First-principles data

## PdAuAgIn (space group Pmmm)
MS-B86bl results
mean atomic volume: 17.2 A^3/atom

## GaInAl2 (space group P4/mmm)
hybrid DFT (HSE06) results
mean atomic volume: 19.4 A^3/atom

## GaN (space group Cmc21)
DFT-PBEsol results
mean atomic volume: 11.4 A^3/atom
measured: GaN (P63mc): volume = 11.52 Å³/atom (diffraction)

## PtRhIrTi (space group Pmmm)
r²SCAN+SOC results
mean atomic volume: 14.3 A^3/atom

## AlNb2Sb3 (space group P-4m2)
optB88-vdW results
mean atomic volume: 20.9 A^3/atom

## Ba2SiGeO6 (space group P21)
DFT-PBEsol results
mean atomic volume: 16.3 A^3/atom

## Nb2TaZrGe2 (space group P4mm)
r²SCAN+rVV10 results
mean atomic volume: 17.7 A^3/atom

## ZrBa2Li2SeS4 (space group C2/m)
DFT-PBEsol results
mean atomic volume: 23.5 A^3/atom

## Al2PAs (space group R3m)
DFT (LDA) results
mean atomic volume: 21.2 A^3/atom

## Ru3HfTaTi (space group P3m1)
PET-MAD-S 1.6 (machine-learned potential) results
mean atomic volume: 15.9 A^3/atom

## Au4V (space group I4/mmm), +3% biaxial strain parallel to (001)
hybrid DFT (HSE06) results
mean atomic volume: 16.8 A^3/atom

## CuS (space group P63mc)
OFR2 results
mean atomic volume: 17.0 A^3/atom
measured: CuS (P63/mmc): volume = 16.97 Å³/atom (diffraction)

## Pb2GeO4 (space group P1)
rVV10 results
mean atomic volume: 16.9 A^3/atom

## Hg4Se3Te (space group Amm2)
BEEF-vdW results
mean atomic volume: 33.5 A^3/atom

## AgCd5 (space group P-6m2)
vdW-DF-cx results
mean atomic volume: 20.0 A^3/atom

## Cd5ZnS4Te2 (space group P1)
PET-MAD-S 1.6 (machine-learned potential) results
mean atomic volume: 27.2 A^3/atom